Calculated properties

Compound; Space group; System; Method; Remark; Result; measured
orthorhombic Ta₃Ti₅Si₈; #25; -; r2SCAN; -; density of states within about 0.4 eV of the Fermi level 0.537 states/eV per atom; -
wurtzite aluminum antimonide; -; -; HSEsol; -; theoretical band gap 1.64 eV; AlSb (zincblende, F-43m): band gap = 1.58 eV (300 K)
rhombohedral HfSSe; #160; -; PW91; doubtful: it includes the strain energy of another functional's geometry; formation energy -1.27 eV per atom; -
HfCrSb2; P-3m1; +2% biaxial strain in the (0001) plane, other dimensions held; rSCAN; -; theoretical band gap 0.00 eV; -
orthorhombic InCuO; #67; -; PBEsol; doubtful; "lattice constant b 8.508 Å; lattice constant c 4.038 Å"; -
tetragonal AgTlSe₂; #141; -; vdW-DF-cx; -; density of states within about 0.2 eV of the Fermi level 0.568 states/eV per atom; -
monoclinic In₂AlGaO₆; #8; -; PBEsol; -; theoretical band gap 1.74 eV; -
monoclinic Ir₂Ni₆TaSi₃; #6; -; PET-OMat-S (machine-learned potential); -; lowest optical phonon at the zone centre (negative if imaginary) 53.58 cm⁻¹; -
trigonal WMoSSe₃; #156; -; PBE+D3(BJ); -; volume 19.2 Å³ per atom; -
orthorhombic InPN₂; #59; -; PET-OMat-S (machine-learned potential); doubtful: it includes the strain energy of another functional's geometry; formation energy 0.28 eV per atom; -
tetragonal InGaAl₂N₄; #111; -; MACE-MPA-0+D3(BJ) (machine-learned potential); -; volume 11.8 Å³ per atom; -
sinoite (disilicon dinitride oxide); -; biaxial ε_∥ = -2.4%, (001) plane; PBEsol; -; volume 11.5 Å³ per atom; unstrained Si2N2O (Cmc21): volume = 11.70 Å³/atom (diffraction)
ζ-dimanganese nitride; #60; +1.2% [001] uniaxial strain; PBE; -; "density of states within about 0.4 eV of the Fermi level 0.761 states/eV per atom; spin polarisation near the Fermi level 3.77 %; largest spin moment on one atom 1.895 μB; energy relative to the unstrained cell 0.954 meV/atom; uniaxial stress, positive in tension 2.845 GPa"; unstrained Mn2N (orthorhombic, Pbcn): ordered moment = 1.6 μB (for Mn, 120 K)
rhombohedral AuAgO₈Br₂; #160; under 3 GPa pressure; LDA; -; volume 15.9 Å³ per atom; -
La2PtAu; Amm2; -; PBE; -; theoretical band gap 0.00 eV; -
monoclinic SnGe₂O₆; #5; under biaxial strain of +2.4% in the (001) plane, other dimensions fixed; PBE; -; electron effective mass 0.43 electron masses; -
trigonal ordered WS₀.₇₅Se₁.₂₅; #156; biaxial ε_∥ = -2%, (0001) plane; GFN1-xTB (tight binding); -; electron effective mass 0.59 electron masses; -
rhombohedral Hf₃WC₄; #166; -; PBE; -; "lattice constant a 3.232 Å; lattice constant c 31.66 Å; density 13.35 g/cm³; mean distance to the nearest neighbour 2.272 Å; shortest distance from C to its first shell of neighbours 2.223 Å; longest distance from C to its first shell of neighbours 2.312 Å"; -
trigonal ordered In₀.₂₅Al₀.₇₅N; #156; cell parameters taken from InGa₃N₄; r2SCAN; -; lowest optical phonon at the zone centre (negative if imaginary) 102.6 cm⁻¹; -
cubic ordered GaSb₀.₂₅As₀.₇₅; #215; -; HSE06; -; theoretical band gap 0.83 eV; GaSb0.25As0.75 (alloy, F-43m): band gap = 1.08 eV (film, 300 K, photoemission)
La3MnBr3; Pm-3m; -; PBEsol; not the ground state; magnetic moment 0.44 μB per atom; -
trigonal Ga₄TeSe₂S; #156; -; PET-MAD-S 1.6+D3(BJ) (machine-learned potential); -; bulk modulus 31 GPa; -
orthorhombic SeTiO₄; #65; -; PBEsol; -; theoretical band gap 0.76 eV; -
rhombohedral CdNiSeTe; #160; -; PBEsol; -; "density 6.453 g/cm³; mean distance to the nearest neighbour 2.429 Å; lattice constant a 3.959 Å; lattice constant c 21.48 Å; mean distance from the Ni site to its 4 nearest neighbours 2.370 Å"; -